crystal & space group & system & theory & remark & E$_f$ [eV atom⁻¹] & experiment \\
\hline
GeSiO4 & P21 & - & PBE & - & -2.20 & - \\
Pd$_2$Ir$_2$GeSi & P3m1, no. 156 & - & LDA & doubtful: it includes the strain energy of another functional's geometry & -0.29 & - \\
AlInScN$_3$ & P3m1, no. 156 & - & PBEsol & - & -1.01 & - \\
Ba2ScTaO6 & Amm2 & - & PBE & - & -3.12 & - \\
Y2O3 & P21/m & - & SevenNet-0 (machine-learned potential) & - & -3.51 & Y2O3 (cubic, Ia-3): formation enthalpy -1905 kJ/mol, or -3.949 eV/atom (thermochemical tables) \\
Hf$_3$SeS$_5$ & - & 2D slab & MACE-MPA-0 (machine-learned potential) & - & -1.55 & - \\
AlGa$_3$P$_2$As$_2$ & Pm, no. 6 & - & r²SCAN & doubtful: it includes the strain energy of another functional's geometry & -0.52 & - \\
ordered Ga$_{0.8}$Al$_{0.2}$As & Imm2, no. 44 & - & PBE & - & -0.37 & - \\
arsenic telluride (As$_2$Te$_3$) & C2/m, no. 12 & 2D slab, 1-layer & PBE+D3(BJ) & - & 0.13 & - \\
ordered In$_{0.5}$Ga$_{0.5}$As & Cm, no. 8 & - & PET-OMAD-S (machine-learned potential) & - & -0.24 & - \\
Sn$_3$SiGeC$_3$ & R3m, no. 160 & - & PBE & - & 0.68 & - \\
ZrHfSi$_2$SeS & Imm2, no. 44 & - & PBE & doubtful: it includes the strain energy of another functional's geometry & -1.10 & - \\
orthorhombic tridymite (silica) & C222$_1$, no. 20 & - & PBE & - & -2.64 & SiO2 (alpha, P3121): formation enthalpy -910.94 kJ/mol (298 K) \\
α-tin monoxide & - & - & LDA & doubtful: it includes the strain energy of another functional's geometry & -1.61 & formation enthalpy -68.4 kcal/mol (single crystal, 298 K) \\
GaIn$_2$As$_2$Sb & Imm2, no. 44 & - & PBE & - & -0.23 & - \\
PuNi3-type Fe$_3$Th & - & - & SevenNet-0 (machine-learned potential) & - & -0.13 & - \\
GeSb2Se2Te2 & R3m & sheet, 1 layer & LDA & doubtful: it includes the strain energy of another functional's geometry & -0.08 & - \\
ordered Hf$_{0.5}$Ti$_{0.5}$Si$_2$ & F222, no. 22 & - & optB88-vdW & doubtful: it includes the strain energy of another functional's geometry & -0.40 & - \\
NaLiAg8Cl10 & P-1 & - & MACE-MPA-0 (machine-learned potential) & - & -0.80 & - \\
Mo$_2$As$_2$O & R$\bar{3}$m, no. 166 & - & PBEsol & - & -0.18 & - \\
NbTaLiNaO$_6$ & R3, no. 146 & - & r²SCAN & doubtful: it includes the strain energy of another functional's geometry & -2.83 & - \\
BeNi & Pm-3m & - & LDA & doubtful: it includes the strain energy of another functional's geometry & -0.50 & - \\
ordered Mg$_3$Sb$_{0.5}$As$_{1.5}$ & R$\bar{3}$m, no. 166 & - & PBEsol & - & -0.39 & - \\
PdPt$_3$Si$_4$ & Pmc2$_1$, no. 26 & - & PBE & - & -0.64 & - \\
BiSbSe$_3$ & R3m, no. 160 & 2D slab, 1-layer & PET-OMAD-S+D3(BJ) (machine-learned potential) & - & -0.20 & - \\
NbV2SnO8 & Immm & - & r²SCAN & - & -2.52 & - \\
GaPtLi$_2$ & F$\bar{4}$3m, no. 216 & - & PET-MAD-S 1.6 (machine-learned potential) & - & -0.70 & - \\
TiZrSr$_2$O$_6$ & P4/mmm, no. 123 & - & PBE & - & -3.19 & - \\
Zn$_8$Cd$_2$Te$_3$S$_3$Se$_4$ & Pm, no. 6 & - & PBE & doubtful: it includes the strain energy of another functional's geometry & -0.58 & - \\
epsilon-indium monoselenide & P$\bar{6}$m2, no. 187 & - & rSCAN & doubtful: it includes the strain energy of another functional's geometry & -0.67 & InSe (phase not stated): formation enthalpy -118 kJ/mol (298.15 K) \\
GaIn$_2$As$_3$ & P3m1, no. 156 & - & SevenNet-l3i5 (machine-learned potential) & - & -0.25 & - \\
SnSiGe$_2$O$_8$ & Immm, no. 71 & - & optB88-vdW & - & -2.05 & - \\